Q: What does DFT (r2SCAN) give for TiRuNiAl [F4̄3m]?
A: The average vF is 3.359 10⁵ m/s.

Task: estimate the hybrid DFT (HSE06) result for BaSrPdMg [R3m] (remark: doubtful).
Answer: average vF 3.984 10⁵ m/s

Task: estimate the N12 result for AgZn₃ [I4/mmm] (remark: doubtful).
Answer: average vF 10.22 10⁵ m/s

Q: What does r2SCAN+rVV10 give for body-centered cubic vanadium (+1.5% uniaxial strain along [111])?
A: The average vF is 4.110 10⁵ m/s, the unscreened plasma energy averaged over polarisation directions is 8.226 eV, the ab-plane unscreened plasma frequency is 8.187 eV, the Drude plasma energy ħω_p along the c axis is 8.302 eV, the direction-averaged resistivity scaling figure of merit (ρ0λ) is 3.507 10⁻¹⁶ Ω m² and the in-plane ρ0 × λ (⊥ c) is 3.563 10⁻¹⁶ Ω m².
In the lab, unstrained V (Im-3m) shows a plasma energy of 4.92 eV (from infrared Drude fit, optical), a plasma energy of 5.16 eV (Drude fit by eye to infrared optical constants) and a plasma energy of 5.29 eV (from infrared Drude fit, optical).

Q: What does v2-sregTM give for NiAs-type scandium monotelluride (+2% uniaxial strain along [1-100]) (remark: doubtful)?
A: The average vF is 2.781 10⁵ m/s.

Q: What does DFT (r2SCAN) give for TiZrZn2 [Fm-3m] (remark: doubtful)?
A: The average vF is 2.616 10⁵ m/s.

Task: estimate the DFT (LDA) result for Lu₃Zr [Pm3̄m] (remark: doubtful).
Answer: average vF 3.176 10⁵ m/s

Task: estimate the DFT (LDA) result for ordered Mg₀.₂₅Cd₀.₂₅Zn₀.₅ [I4/mmm] (remark: doubtful).
Answer: average vF 11.66 10⁵ m/s

Q: What does DFT (LDA) give for ordered YTe₀.₅Se₀.₅ [R3m] (-1.5% uniaxial strain along [11-20]) (remark: doubtful)?
A: The average vF is 2.915 10⁵ m/s.

Q: What does BEEF-vdW give for CdAg [R-3m] (remark: doubtful)?
A: The average vF is 12.94 10⁵ m/s.

Task: estimate the HISS result for AgNi2Ga [P4/mmm] (remark: doubtful).
Answer: average vF 5.722 10⁵ m/s

Q: What does hybrid DFT (HSE06) give for hcp aluminum [P6₃/mmc] (+1.6% uniaxial strain along [0001])?
A: The average vF is 16.42 10⁵ m/s and the uniaxial stress (tension positive) is 2.511 GPa.

Task: estimate the WC result for SrLa [P4/nmm] (remark: doubtful).
Answer: average vF 1.787 10⁵ m/s

Q: What does r2SCAN+SOC give for AgAuIn2 [P4/mmm] (at 10 GPa) (remark: doubtful)?
A: The average vF is 10.29 10⁵ m/s.

Q: What does DFT (r2SCAN) give for Ta2RhCo [P4/mmm] (remark: doubtful)?
A: The average vF is 3.963 10⁵ m/s.

Q: What does DFT (PBEsol) give for MoGeO₂ [R3̄m] (-3% uniaxial strain along [11-20], other dimensions held)?
A: The average vF is 6.344 10⁵ m/s and the uniaxial stress (tension positive) is -9.418 GPa.

Task: estimate the HSE12s+SOC result for BaYAu₂ [P4/mmm].
Answer: average vF 4.671 10⁵ m/s

Task: estimate the hybrid DFT (HSE06) result for W3Ti [Fm-3m].
Answer: average vF 6.736 10⁵ m/s

Q: What does DFT (PBEsol) give for SrPb₂Bi [P4/mmm] (+1.6% biaxial strain in the (110) plane)?
A: The average vF is 6.377 10⁵ m/s, the elastic strain energy is 4.069 meV/atom and the mean in-plane stress (negative in compression) is 1.293 GPa.

Task: estimate the hybrid DFT (HSE06) result for BaCuGe₂ [R3̄m] (on the lattice of BaPdGe2).
Answer: average vF 6.217 10⁵ m/s

Q: What does DFT (LDA) give for ZrMo [P4/nmm] (remark: doubtful)?
A: The average vF is 3.571 10⁵ m/s.

Task: estimate the HSE03 result for Y₂PdAg [P4/mmm] (remark: doubtful).
Answer: average vF 6.290 10⁵ m/s

Task: estimate the hybrid DFT (HSE06) result for Ba₂AuCu [Fm3̄m] (remark: doubtful).
Answer: average vF 5.087 10⁵ m/s

Q: What does GW (G0W0 from PBEsol) give for CuLi [Pm3̄m] (remark: doubtful)?
A: The average vF is 9.113 10⁵ m/s.